Calculated properties

crystal  symmetry  case  functional  remark  result  observed
rhombohedral LaYAl₂O₆  R32  biaxially strained by -3% in the (101̄0) plane  DFT-PBEsol  doubtful: the cells may differ in a second way, such as a distortion that only some of them made, so their differences needn't come from the stated change  hole conductivity effective mass (directional harmonic mean) 0.946 m_0; strain energy 24.83 meV/atom  -
TiSiO4  F222  -  SevenNet-0+D3(BJ) (machine-learned potential)  -  mean atomic volume 17 A^3/atom  -
hexagonal CrCuAs  P6̄2m  -  DFT (LDA)  not the ground state  theoretical band gap 0.0 eV  -
monoclinic Hf₂Ti₂CN₃  Cm  -  revTPSS  doubtful: it includes the strain energy of another functional's geometry  E_form -1.6 eV per atom  -
rhombohedral BVCSi  R3m  -  PBE+D3(BJ)  -  ρ 4.675 g/cc; average nearest-neighbor distance 1.850 Å; a 2.728 Å; c-axis lattice parameter 16.84 Å; ⟨d⟩ from the Si site to its 13 NNs 2.510 Å  -
PbCdS2  P-6m2  -  PBE+D3(BJ)  -  ρ 5.126 g/cc; average nearest-neighbor distance 2.589 Å; a 4.177 Å; c-axis lattice parameter 16.45 Å; ⟨d⟩ from the S site to its 3 NNs 2.589 Å  -
orthorhombic NbBi₂O₆  Pbca  under an applied pressure of 10 GPa  DFT-r2SCAN  -  a 5.320 Å; length of lattice vector b 5.220 Å; c-axis lattice parameter 15.77 Å; ρ 9.202 g/cc; average nearest-neighbor distance 2.085 Å; min. Bi–1NN distance 2.251 Å  NbBi2O6 (Pbca): a = 5.426, b = 16.656, c = 5.428 Å (295 K, diffraction, on the paper's own axes)
simple cubic Sb  -  -  SCAN  -  mean atomic volume 29 A^3/atom  volume = 31.55 Å³/atom (diffraction)
fluorite-type CoSi₂  -  biaxially strained by -0.8% in the (001) plane  PET-MAD-S 1.6 (machine-learned potential)  -  strain energy 1.149 meV/atom; average in-plane normal stress (+ tensile, − compressive) -1.625 GPa  -
cubic OsO₃  Pm3̄m  -  PET-MAD-S 1.6 (machine-learned potential)  -  mean atomic volume 13 A^3/atom  -
Mo4SSe7  P3m1  -0.8% biaxial strain in the (0001) plane  GFN1-xTB (tight binding)  doubtful: it relaxed to a cell whose proportions differ from the given one's by over 8%  hole conductivity effective mass (directional harmonic mean) 1.466 m_0; strain energy 1.254 meV/atom; average in-plane normal stress (+ tensile, − compressive) -1.277 GPa  -
GeSc₂Se₂Te₂  -  2D sheet  SCAN  doubtful  WF 5.6 eV  -